DFT results

We ran PBEsol on low-temperature orthorhombic NaCN (No. 59) and found that its frequency of the lowest Γ-point optical mode (negative values denote imaginary frequencies) is 69.60 cm⁻¹.

When ordered Cd0.5Zn0.5Se0.5Te0.5 (No. 156) ((0001) biaxial strain, ε = -4.5%) is calculated with Stillinger-Weber (force field), the average volume per atom is 26.4 A^3/atom.

We ran vdW-DF2 on LiMg3Ge8 (No. 166) and found that its average volume per atom is 22.9 A^3/atom.

When Y4Se3SCl4 (No. 42) (+2.25% [100]/[001] shear strain) is calculated with HSE06+D3(BJ), the calculated minimum direct band gap is 3.339 eV, the strain energy per atom is 0.335 meV per atom and the shear stress τ is 0.178 GPa.

We ran LDA on HfVB4 (No. 47) (superlattice with a 1 + 1 repeat) and found that its electronic DOS in a window of about ±0.4 eV centered on the Fermi energy is 0.368 states/eV per atom.

We ran PBEsol+SOC on ordered Ta0.5Nb0.5Co2Al3 (No. 139) (using the TaNbRh4Al6 cell parameters) and found that its calculated electronic band gap is 0.00 eV.

We ran PBEsol+D3 on B2NP (No. 31) (uniaxially strained by -2.25% along [010], zero transverse strain) and found that its strain energy per atom is 8.337 meV per atom and its axial stress under uniaxial loading (tensile positive) is -14.10 GPa.

When Pb6SSe5 (No. 12) ((100) biaxial strain, ε = +1%) is calculated with PBEsol, the frequency of the lowest Γ-point optical mode (negative values denote imaginary frequencies) is 35.32 cm⁻¹.

We ran PBEsol on Mg2Cd2Hg2Te3S3 (No. 5) and found that its average volume per atom is 28.6 A^3/atom.

When AuPt2Sn (No. 123) is calculated with PBEsol, the frequency of the lowest Γ-point optical mode (negative values denote imaginary frequencies) is 56.39 cm⁻¹.

We ran r²SCAN on KYSSe (R3m) and found that its average volume per atom is 27.4 A^3/atom.

We ran rSCAN on delafossite AgInO2 (uniaxial strain ∥ [11-20]: -2%) and found that its average volume per atom is 14.6 A^3/atom. Experimentally, unstrained AgInO2 (R-3m) has a volume of 14.63 Å³/atom (diffraction).